formula	symmetry	functional	average volume per atom [A^3/atom]	observed
K2TlTaO4	Fmm2	DFT-r2SCAN	21.6	-
Ba3Sr2	R-3m	DFT-r2SCAN	64.4	-
Zr<sub>2</sub>CoH<sub>5</sub>	P4/ncc	DFT-r2SCAN	8.4	volume 8.40 Å³/atom (diffraction)
Zr8C2O	C2/m	DFT-r2SCAN	18.1	-
Rb<sub>2</sub>Au<sub>2</sub>ZrSe<sub>4</sub>	C222	r2SCAN+rVV10	28.6	-
Ba<sub>6</sub>Sn<sub>2</sub>Ge	P-62m	DFT-r2SCAN	42.3	-
NaSr<sub>2</sub>InI<sub>6</sub>	R3	r2SCAN+rVV10	43.8	-
Y<sub>4</sub>PdSe<sub>2</sub>S	P2/m	DFT-r2SCAN	23.5	-
ordered W<sub>1.5</sub>Mo<sub>1.5</sub>B<sub>2</sub>	Amm2	DFT-r2SCAN	11.4	-
Y2PtTe	R-3m	r2SCAN+rVV10	26.7	-
CsYbInTe<sub>3</sub>	Cmcm	r2SCAN+rVV10	38.3	-
Zr<sub>2</sub>GeAs	R-3m	DFT-r2SCAN	20.4	-
BaZnSi	Pmmm	DFT-r2SCAN	26.8	BaZnSi (P63/mmc): volume 26.90 Å³/atom (diffraction)
BaCuAlP<sub>2</sub>	Cmme	DFT-r2SCAN	22.4	-
La<sub>11</sub>Rh<sub>4</sub>Ga<sub>9</sub>	Cmmm	DFT-r2SCAN	24.9	-
Ti2NbRh2Al5	P4/mbm	DFT-r2SCAN	15.6	-
Li<sub>4</sub>Cu<sub>3</sub>MnO<sub>8</sub>	R-3m	r2SCAN+U	8.6	-
AgMgNiCl<sub>6</sub>	C2/c	r2SCAN+U	21.5	-
Y<sub>6</sub>Rh<sub>2</sub>C	P2<sub>1</sub>/c	DFT-r2SCAN	24.3	-
C<sub>5</sub>H<sub>7</sub>N<sub>5</sub>O<sub>2</sub>S	P2<sub>1</sub>/c	r2SCAN+rVV10	10.3	volume 10.74 Å³/atom (173 K, diffraction)
PuRu<sub>2</sub>SiC	Cmcm	DFT-r2SCAN	15.2	-
FeTa4Se4	Pbam	r2SCAN+rVV10	22.2	-
Sc<sub>10</sub>Ga<sub>3</sub>Sb<sub>3</sub>	P-62m	DFT-r2SCAN	21.9	-
La<sub>3</sub>MgIn<sub>12</sub>	P4/mmm	DFT-r2SCAN	26.4	-